MgSnO<sub>2</sub> (space group #40) by MACE-MPA-0 (machine-learned potential) -> atomic volume 15.8 A^3/atom
alpha-Ga<sub>2</sub>O<sub>3</sub> (space group #167), under uniaxial strain of +1% in the [0001] direction by DFT-PBEsol -> atomic volume 9.7 A^3/atom [experiment: unstrained Ga2O3 (C2/m): volume 10.44 Å³/atom (273 K, diffraction)]
Mo<sub>3</sub>Fe<sub>3</sub>AlGe (space group #6), +2.4% equibiaxial strain in (010), other strain components zero by DFT-PBE -> electronic DOS in a window of about ±0.2 eV centered on the Fermi energy 0.711 states/eV per atom, spin polarization P close to the Fermi level -5.05 %, highest spin magnetic moment among all atomic sites 2.267 μ_B, energy relative to the unstrained structure 17.32 meV per atom, average of the two in-plane principal stresses (tension taken as positive) 8.209 GPa
NaCoF4 (space group Cmmm), -0.5% biaxial strain in the (001) plane by MACE-MPA-0 (machine-learned potential) -> energy relative to the unstrained structure 0.162 meV per atom, average of the two in-plane principal stresses (tension taken as positive) -0.372 GPa
Sn<sub>3</sub>Si<sub>5</sub> (space group #215), under an applied pressure of 2 GPa by DFT-HSE06 -> calculated VBM–CBM gap 1.09 eV
MgFe<sub>2</sub>O<sub>4</sub> (space group #141), under uniaxial strain of -0.8% in the [100] direction by DFT-PBEsol -> highest spin magnetic moment among all atomic sites 3.721 μ_B, energy relative to the unstrained structure 0.403 meV per atom, uniaxial stress (tension positive) -1.194 GPa [experiment: MgFe2O4 (spinel, Fd-3m): ordered moment 2.48 μB (for Fe, Fe3+ on octahedral B site, 14 mol% Mg on A sites, neutron diffraction)]
ZrTi3O8 (space group Cm), +1.6% biaxial strain in the (100) plane by r2SCAN+D3(BJ)-ATM -> electron effective mass m* 2.37 m0
Ba<sub>2</sub>TiSnO<sub>6</sub> (space group #123), under uniaxial strain of -1.2% in the [001] direction by DFT-PBE (remark: doubtful) -> hole conductivity effective mass (directional harmonic mean) 1.160 m0
Mg<sub>2</sub>CdZn<sub>3</sub>O<sub>6</sub> (space group #47), +1.6% equibiaxial strain in (001), other strain components zero by DFT-r2SCAN -> energy relative to the unstrained structure 6.491 meV per atom, average of the two in-plane principal stresses (tension taken as positive) 6.227 GPa
CuGaO<sub>2</sub> (space group #156), under an applied pressure of 2 GPa by PBE+D3 -> atomic volume 12.0 A^3/atom [experiment: CuGaO2 (R-3m) at ambient pressure: volume 11.32 Å³/atom (diffraction)]
Cd<sub>2</sub>ZnSeTe<sub>2</sub> (space group #44) by WC -> calculated VBM–CBM gap 0.61 eV
Li2ZnO2 (space group P21/c) by PW91 -> calculated VBM–CBM gap 2.34 eV